DFT results

Compound & Space group & Case & Method & Volume [Å³/atom] & expt. \\
\hline
tetragonal GeSi$_{2}$ & I4$_{1}$/amd & -2% axial strain in the [100] direction & r²SCAN & 20.6 & - \\
tetragonal ordered Sr$_{0.5}$Ca$_{0.5}$F$_{2}$ & P4/mmm & superlattice period 1 + 1 & DFT-LDA & 13.8 & - \\
tetragonal Ti$_{8}$Mo$_{2}$NiPt & I4/mmm & - & r²SCAN & 15.7 & - \\
orthorhombic GaAl$_{2}$PAs$_{2}$ & Immm & - & GGA-PBEsol & 17.6 & - \\
orthorhombic CsPbBr3 & Pnma & -1.2% uniaxial strain along [100] & PET-OMAD-S+D3(BJ) (machine-learned potential) & 34.1 & unstrained CsPbBr3 (Pnma): volume = 39.83 Å³/atom (diffraction) \\
Ti2NiPd & P4mm & - & r²SCAN & 14.5 & - \\
rhombohedral NaFeS$_{3}$ & R$\bar{3}$ & - & GGA-PBEsol & 18.6 & - \\
YAgOSe & P4/nmm & - & MACE-MPA-0 (machine-learned potential) & 18.9 & - \\
Ca2GeSiN4 & I-4 & - & HSE & 12.6 & - \\
monoclinic InGa$_{6}$P$_{4}$Sb$_{3}$ & Cm & - & r²SCAN & 24.3 & - \\
ilmenite-type MnNiO$_{3}$ & - & -3% (0001) biaxial strain & PET-OMat-S (machine-learned potential) & 9.5 & - \\
Mg2HgZn3Se6 & P3m1 & - & GGA-PBEsol & 24.6 & - \\